DFT results

With DFT-LDA, we obtain for monoclinic PtSe4W (#10) a volume of 20.8 Å³ per atom.

Calculations on rutile HfO2 (P42/mnm) with SevenNet-0 (machine-learned potential) yield a volume of 12.7 Å³ per atom. When HfO2 (P21/c) is measured, the volume is 11.53 Å³/atom (diffraction).

Calculations on monoclinic Al3In3N4P2 (#8) with vdW-DF-C09 yield a volume of 15.8 Å³ per atom.

Calculations on monoclinic AlN8ScY6 (#12) with GGA-PBEsol yield a volume of 13.2 Å³ per atom.

Calculations on cubic Al3InN4 (#215) with PET-MAD-S 1.6 (machine-learned potential) yield a volume of 11.6 Å³ per atom.

With GGA-PBEsol, we obtain for orthorhombic As3In4Sb (#42) a volume of 29.8 Å³ per atom.

With SevenNet-0+D3(BJ) (machine-learned potential), we obtain for pilsenite (Bi4Te3) ((0001) in-plane biaxial strain of +3%) a volume of 34.1 Å³ per atom. Measurements on unstrained Bi4Te3 (R-3m) find a volume of 34.22 Å³/atom (diffraction).

With GGA-PBEsol, we obtain for monoclinic Al3AsIn5P7 (#8) ((001) in-plane biaxial strain of +3%) a volume of 24.3 Å³ per atom.

Calculations on rhombohedral Pb2SeTe (#166) with PET-MAD-S 1.6 (machine-learned potential) yield a volume of 32.4 Å³ per atom.

With WC, we obtain for tetragonal GeS2Sn4Te3 (#107) (under 1 GPa pressure) a volume of 27.4 Å³ per atom.

Calculations on orthorhombic CdHgSe5Zn3 (#44) with GGA-PBE yield a volume of 26.0 Å³ per atom.

With GGA-PBEsol, we obtain for ScZnInO4 (R3m) a volume of 12.5 Å³ per atom.

Calculations on CdSn2ZnO4 (Pmm2) with r2SCAN+D3(BJ) yield a volume of 16.7 Å³ per atom.

With GFN1-xTB (tight binding), we obtain for orthorhombic AlGa4P5 (#44) a volume of 22.3 Å³ per atom.

With GGA-PBE, we obtain for Si2CGe (P63mc) a volume of 15.6 Å³ per atom.

Calculations on Ru7Rh3 (P3m1) with PET-MAD-S 1.6 (machine-learned potential) yield a volume of 13.6 Å³ per atom.

With GFN1-xTB (tight binding), we obtain for rhombohedral Bi8Te9 (#166) a volume of 30.8 Å³ per atom. Measurements on it find a volume of 34.02 Å³/atom (diffraction).

Calculations on rhombohedral AsMn2O6Sb (#160) ((0001) in-plane biaxial strain of +1.5%) with GGA-PBE yield a volume of 13.4 Å³ per atom.

Calculations on orthorhombic Ti2W5 (#69) (-1% [100] uniaxial strain) with GGA-PBEsol yield a volume of 15.6 Å³ per atom.

Calculations on rhombohedral GeMgN2 (#160) with PET-OMat-S (machine-learned potential) yield a volume of 12.3 Å³ per atom.

Calculations on orthorhombic CoH6Ti2Y (#38) with MACE-MPA-0 (machine-learned potential) yield a volume of 8.6 Å³ per atom.

With PET-OMAD-S (machine-learned potential), we obtain for tetragonal Ge3NbSi3W2 (#107) ((100) in-plane biaxial strain of -2%) a volume of 14.1 Å³ per atom.

Calculations on rhombohedral HgMgSe2 (#160) with GGA-PBE yield a volume of 28.8 Å³ per atom.

Calculations on trigonal HfSSe (#156) ((0001) in-plane biaxial strain of +3%) with PET-OMat-S+D3(BJ) (machine-learned potential) yield a volume of 23.9 Å³ per atom.

Calculations on orthorhombic Ir2RuSi8Ti (#65) (under 12 GPa pressure) with GGA-PBEsol yield a volume of 14.1 Å³ per atom.

With MACE-MPA-0 (machine-learned potential), we obtain for rock-salt NY (#225) a volume of 14.8 Å³ per atom. Experimentally, it has a volume of 14.65 Å³/atom (diffraction).

With PBE+D3(BJ), we obtain for trigonal S4Se4TaW3 (#156) ((0001) in-plane biaxial strain of +1.6%) a volume of 19.5 Å³ per atom.

Calculations on orthorhombic AlGaN5Sc3 (#44) ((010) in-plane biaxial strain of +2.25%) with r²SCAN yield a volume of 10.7 Å³ per atom.

With GGA-PBE, we obtain for monoclinic AlGa3O6 (#8) (-2.4% [010] uniaxial strain) a volume of 10.6 Å³ per atom.

With PET-OMAD-S (machine-learned potential), we obtain for hexagonal CLi6Se (#187) (under 12 GPa pressure) a volume of 10.5 Å³ per atom.

Calculations on GaAl3As4 (Cc) with SevenNet-l3i5 (machine-learned potential) yield a volume of 23.7 Å³ per atom.

With r²SCAN, we obtain for PbSiGe2 (P-4m2) a volume of 26.0 Å³ per atom.